Compound	Space group	Case	experiment	Functional	Remark	Result
In5P2As3	Imm2	neutral O interstitial, 30-atom cell	In5P2As3 (alloy, F-43m): band gap 0.79 eV (film, 77 K, photoluminescence)	HSE06	-	theoretical largest energy gap near the Fermi level 0.510 eV; theoretical energy separation between the highest filled and lowest empty states 0.510 eV
Ga2AlN3	Cm	-	Ga2AlN3 (alloy, P63mc): band gap 4.09 eV (film, photoluminescence peak)	PBE0@PBE	-	theoretical largest energy gap near the Fermi level 4.567 eV; theoretical energy separation between the highest filled and lowest empty states 4.567 eV
WMoS3Se	P3m1	Bi substituting for Se (next to 3 W), 16.7% Bi	-	PBE+D3(BJ)	-	theoretical largest energy gap near the Fermi level 0.490 eV; theoretical energy separation between the highest filled and lowest empty states 0.000 eV
Mg2AsI	P3m1	neutral I vacancy, 36-atom cell	-	B3LYP	-	theoretical largest energy gap near the Fermi level 1.127 eV; theoretical energy separation between the highest filled and lowest empty states 0.851 eV; net spin magnetization integrated over the cell 1 μ_B; maximum site-projected spin moment 0.061 μ_B
Si3GeO8	C2	neutral Si vacancy (site 2 of 2), 48-atom cell	-	PBEsol	-	theoretical largest energy gap near the Fermi level 3.119 eV; theoretical energy separation between the highest filled and lowest empty states 0.665 eV
BeHgZn2Te4	Pm	neutral native Te interstitial, 32-atom cell	-	HSE06@PBE	-	theoretical largest energy gap near the Fermi level 1.645 eV; theoretical energy separation between the highest filled and lowest empty states 1.645 eV
HfSi4C5	I-4	neutral C interstitial, 40-atom cell	-	B3LYP	-	theoretical largest energy gap near the Fermi level 1.850 eV; theoretical energy separation between the highest filled and lowest empty states 1.850 eV
TlScS2	P63/mmc	under +1% of biaxial strain in the (0001) plane	unstrained TlScS2 (P63/mmc): band gap 1.51 eV (optical)	PBEsol	-	theoretical largest energy gap near the Fermi level 0.752 eV; theoretical energy separation between the highest filled and lowest empty states 0.752 eV
Cs2PtCl6 (cesium hexachloroplatinate(IV))	Fm-3m	neutral Li in an interstitial position, 36-atom cell	undoped Cs2PtCl6 (Fm-3m): optical gap 2.16 eV (powder)	PBE	-	theoretical largest energy gap near the Fermi level 1.797 eV; theoretical energy separation between the highest filled and lowest empty states 0.000 eV
α-hexaboron monoxide	-	substitutional N on the O site, 25% N	-	LDA	doubtful: the moment doesn't fit the electron count, so bands are partly filled on this k-mesh	theoretical largest energy gap near the Fermi level 1.495 eV; theoretical energy separation between the highest filled and lowest empty states 0.000 eV
Cd2HgZn2S5	Cm	-	-	HSE06@PBE	-	theoretical largest energy gap near the Fermi level 1.552 eV; theoretical energy separation between the highest filled and lowest empty states 1.552 eV
Rb2AgSb	Cmcm	-	-	PBEsol	-	theoretical largest energy gap near the Fermi level 1.193 eV; theoretical energy separation between the highest filled and lowest empty states 1.193 eV
Li2ZrMoO6	R3	neutral antisite Mo on the Zr sublattice, 40-atom cell	-	PBEsol	-	theoretical largest energy gap near the Fermi level 2.096 eV; theoretical energy separation between the highest filled and lowest empty states 0.000 eV
SiGe	P-6m2	under +0.8% of biaxial strain in the (0001) plane	Si0.5Ge0.5 (alloy, amorphous): optical gap 1.43 eV (film, hydrogenated a-Si,Ge:H, about 50 at.% Ge, magnetron sputtered, Tauc plot)	LDA	-	theoretical largest energy gap near the Fermi level 0.392 eV; theoretical energy separation between the highest filled and lowest empty states 0.392 eV
Mg3ZnO4	Pm-3m	neutral Mg vacancy, 32-atom cell	-	HSE06	doubtful: the moment doesn't fit the electron count, so bands are partly filled on this k-mesh	theoretical largest energy gap near the Fermi level 3.981 eV; theoretical energy separation between the highest filled and lowest empty states 0.000 eV; net spin magnetization integrated over the cell 0.750 μ_B; maximum site-projected spin moment 0.103 μ_B
MgCdTe2	R3m	neutral Te vacancy (next to 3 Cd and 1 Mg), 28-atom cell	-	BLYP	-	theoretical largest energy gap near the Fermi level 1.400 eV; theoretical energy separation between the highest filled and lowest empty states 1.400 eV
HfZr3O8	Amm2	neutral O vacancy (site 4 of 6), 24-atom cell	-	HSE06@PBE	-	theoretical largest energy gap near the Fermi level 3.849 eV; theoretical energy separation between the highest filled and lowest empty states 1.995 eV
ZrSiC2	P3m1	substitutional B on the C site (site 2 of 6), 1 in 24	-	HSE06	-	theoretical largest energy gap near the Fermi level 0.619 eV; theoretical energy separation between the highest filled and lowest empty states 0.000 eV; net spin magnetization integrated over the cell 1 μ_B; maximum site-projected spin moment 0.232 μ_B
MgZn2O3	I-4m2	-	MgZn2O3 (alloy, P63mc): band gap 3.99 eV (film, optical transmission)	vdW-DF-cx	-	theoretical largest energy gap near the Fermi level 1.528 eV; theoretical energy separation between the highest filled and lowest empty states 1.528 eV
K3ClI2	C2/m	under +2.4% of biaxial strain in the (11-20) plane (on the ordered crystal's own axes)	-	LDA	-	theoretical largest energy gap near the Fermi level 3.373 eV; theoretical energy separation between the highest filled and lowest empty states 3.373 eV
Sb2Te3	-	sheet	-	HSE06	-	theoretical largest energy gap near the Fermi level 1.043 eV; theoretical energy separation between the highest filled and lowest empty states 1.043 eV
Pb2ZrTiO6	Pmm2	-	-	HSE06	-	theoretical largest energy gap near the Fermi level 3.680 eV; theoretical energy separation between the highest filled and lowest empty states 3.680 eV
BaSrZr2O6	I-42m	substitutional N on the O site (site 1 of 2), 16.7% N	-	PBEsol	-	theoretical largest energy gap near the Fermi level 2.086 eV; theoretical energy separation between the highest filled and lowest empty states 0.000 eV
orthorhombic calcium dichloride	Pnnm	-	band gap 10.5 eV (single crystal, XPS and quantum yield)	HSE06@PBE	-	theoretical largest energy gap near the Fermi level 7.219 eV; theoretical energy separation between the highest filled and lowest empty states 7.219 eV